DFT results

crystal; space group; system; experiment; functional; remark; result
TiW6; No. 166; -; -; EAM (force field); -; volume per atom 16.1 Å^3/atom
ordered Ta0.5Nb0.5W2; No. 164; -; -; r2SCAN; -; volume per atom 16.5 Å^3/atom
Ag4TiS4; I-42m; -; -; PBEsol; -; Debye temperature ΘD from the average sound velocity 201.9 K
A15 Ti3Ir; -; -; a = 5.01 Å (A15); r2SCAN; -; "crystallographic density Dx 8.944 g/cm3; mean distance to the closest neighbouring atom 2.572 Å; cell parameter a 4.996 Å; Ir-site bond length averaged over the 12 nearest neighbours 2.793 Å"
Ge2MnSe4; No. 166; -; -; SOGGA; -; magnetization M 0.48 μB per atom
Sb2Te; No. 129; -; -; PET-OMAD-S (machine-learned potential); doubtful: it includes the strain energy of another functional's geometry; formation energy from the elements 0.15 eV atom⁻¹
LaInF6; No. 225; +2% biaxial strain in the (001) plane; -; DSH+SOC; -; calculated E_gap 12.15 eV
V5Cr; Cmmm; -; -; HSEsol; doubtful: it relaxed to a cell whose proportions differ from the given one's by over 8%; volume per atom 12.4 Å^3/atom
Ag2Zn; No. 139; +2.4% biaxial strain in the (100) plane; -; r2SCAN; -; "cell parameter a 2.867 Å; length of lattice vector c 11.92 Å; crystallographic density Dx 9.546 g/cm3; mean distance to the closest neighbouring atom 2.734 Å; minimum distance from Zn to its nearest neighbors 2.734 Å; distance from zinc to the furthest atom in its first coordination sphere 2.867 Å"
B2 RhAl; Pm-3m; -; -; r2SCAN; -; volume per atom 13.2 Å^3/atom
Rb2GeF2Cl4; No. 139; -; -; r2SCAN; -; volume per atom 25.4 Å^3/atom
WZnAl2; No. 119; -2% biaxial strain in the (001) plane; -; PET-OMat-S (machine-learned potential); without LO-TO splitting; highest optical phonon frequency at Γ 375 1/cm
Mg6SeTe5; No. 146; -; -; PBEsol; -; volume per atom 32.0 Å^3/atom
V3GaO8; No. 8; -3.6% uniaxial strain along [010], other dimensions held; -; r2SCAN; -; lowest optical phonon frequency at Γ (imaginary shown as negative) 125.8 1/cm
CsRbGeBr4; No. 107; -; -; HSEsol; -; calculated E_gap 1.68 eV
NaMnSb; No. 129; -0.5% uniaxial strain along [100]; unstrained NaMnSb (PbFCl type, P4/nmm): ordered moment = 4.08 μB (for Mn, extrapolated to 0 K); r2SCAN; -; "frequency of the highest optical mode at Γ in the computed cell 207.5 1/cm; maximum site-projected spin moment 4.398 μB; strain energy per atom 0.118 meV atom⁻¹; uniaxial stress (tension positive) -0.287 GPa"
MgMn2Au3; No. 123; -; -; r2SCAN; not the ground state; lowest optical phonon frequency at Γ (imaginary shown as negative) 58.44 1/cm
NbWSSe3; No. 156; +1.6% biaxial strain in the (0001) plane; -; r2SCAN+D3(BJ); without LO-TO splitting; highest optical phonon frequency at Γ 374 1/cm
Li2YSbTe2Se2; No. 10; -; -; r2SCAN; -; "hole conductivity effective mass (directional harmonic mean) 0.273 m0; frequency of the highest optical mode at Γ in the computed cell 290.5 1/cm"
rhombohedral barium titanium oxide; -; at 16 GPa; BaTiO3 (R3m) at ambient pressure: volume = 12.84 Å³/atom (diffraction); rigid-ion Morse (force field); -; volume per atom 11.8 Å^3/atom
marshite (cuprous iodide); -; at 0.5 GPa; CuI (zincblende, F-43m) at ambient pressure: longitudinal speed of sound = 2.797 km/s (single crystal, 300 K, Hill average of single-crystal constants, ultrasonic pulse), Debye temperature = 181 K; PBEsol; -; "Poisson's ratio (Voigt–Reuss–Hill average) 0.359; longitudinal wave speed cL in a polycrystal 3.514 km/s; shear sound speed (polycrystalline) 1.647 km/s; Debye temperature ΘD from the average sound velocity 186.6 K"
hexagonal-diamond Ge; P63/mmc; +2% uniaxial strain along [1-100]; unstrained Ge (4-layer polytype, P63/mmc): highest zone-centre phonon = 299 cm⁻¹ (powder, Raman); Tersoff (force field); without LO-TO splitting; highest optical phonon frequency at Γ 328 1/cm
MnNiCu2; No. 119; -; -; MACE-MPA-0 (machine-learned potential); without LO-TO splitting; highest optical phonon frequency at Γ 230 1/cm
Hf3TaP; No. 221; -; -; WC; -; electronic density of states near the Fermi level (within about 0.2 eV) 0.706 states/eV per atom